Ba3TiO5 (barium titanium oxide) (I4/mcm, #140), at a pressure of 8 GPa by PET-OMAD-S (machine-learned potential) => V/N 15.8 Å³ per atom
NbNiAl2 (I-4m2) by DFT-r2SCAN => V/N 14.5 Å³ per atom
ordered In0.5Ga0.5N (P3m1, #156), (10-10) in-plane biaxial strain of +1.5% by DFT-PBE => V/N 14.2 Å³ per atom
ordered Ge0.5Si0.5O2 (Cmmm, #65) by vdW-DF-cx => V/N 8.8 Å³ per atom
kesterite Cu2ZnSnSe4 (I-4) by DFT-PBEsol => V/N 23.0 Å³ per atom [expt.: Cu2ZnSnSe4 (I-42m): volume 22.93 Å³/atom (diffraction)]
SSeSn (C2/m, #12) by r²SCAN+rVV10 => V/N 24.7 Å³ per atom
CoPd3Si4 (cobalt palladium silicide) (Pm, #6) by DFT-PBEsol => V/N 13.7 Å³ per atom
ordered W0.6Mo0.4 (C2/m, #12) by PET-OMat-S (machine-learned potential) => V/N 16.0 Å³ per atom
Ga2SeS (P63mc) by r²SCAN+D4 => V/N 23.1 Å³ per atom
ordered AlAs0.8Sb0.2 (I-4m2, #119), (001) in-plane biaxial strain of +0.5% by DFT-PBEsol => V/N 24.2 Å³ per atom
CaAl2Si2 (calcium aluminum silicide) (P4mm, #99) by PET-OMat-S (machine-learned potential) => V/N 23.9 Å³ per atom [expt.: CaAl2Si2 (P-3m1): volume 21.11 Å³/atom (diffraction)]
Fe4N (Pm-3m), -0.5% uniaxial strain along [001] by SevenNet-0 (machine-learned potential) => V/N 10.0 Å³ per atom [expt.: unstrained Fe4N (P-43m): volume 10.89 Å³/atom (diffraction)]
Ag5CuSn2 (Pm) by PET-MAD-S 1.6 (machine-learned potential) => V/N 18.1 Å³ per atom
PdSnSb2 (palladium tin antimonide) (R3m, #160) by DFT (LDA) => V/N 29.2 Å³ per atom
TiNb2TaC4 (titanium niobium tantalum carbide) (P2/m, #10), [100] axis strained uniaxially by +4.5% by MACE-MPA-0 (machine-learned potential) => V/N 11.3 Å³ per atom
15R-CSi (R3m, #160), (0001) in-plane biaxial strain of +1.5% by DFT-PBEsol => V/N 10.6 Å³ per atom [expt.: unstrained CSi (P3m1): volume 10.35 Å³/atom (diffraction)]
GaAlPSb (Cm) by PET-MAD-S 1.6 (machine-learned potential) => V/N 24.5 Å³ per atom
Mg-Cu compound Mg2Cu (P6222, #180), [1-100] axis strained uniaxially by +1% by PET-MAD-S 1.6 (machine-learned potential) => V/N 17.8 Å³ per atom [expt.: unstrained Mg2Cu (Fddd): volume 18.22 Å³/atom (diffraction)]
Ni-Cu-Al compound NiCuAl (P3m1, #156) by DFT-PBE => V/N 12.6 Å³ per atom
Ag-Cu-Sn compound AgCuSn (I4mm, #107), at a pressure of 16 GPa by DFT-PBEsol => V/N 15.3 Å³ per atom
Sr4Hf3O10 (strontium hafnium oxide) (I4/mmm, #139) by DFT-r2SCAN => V/N 14.5 Å³ per atom
Ta5Ge3 (tantalum germanide) (I4/mcm, #140), [110] axis strained uniaxially by -0.5% by PET-OMat-S (machine-learned potential) => V/N 16.8 Å³ per atom
ordered AlP0.5As0.5 (P3m1, #156) by PBEsol+D3(BJ) => V/N 21.1 Å³ per atom
KLiBi2O6 (potassium lithium bismuth oxide) (R3, #146) by SevenNet-0+D3(BJ) (machine-learned potential) => V/N 13.9 Å³ per atom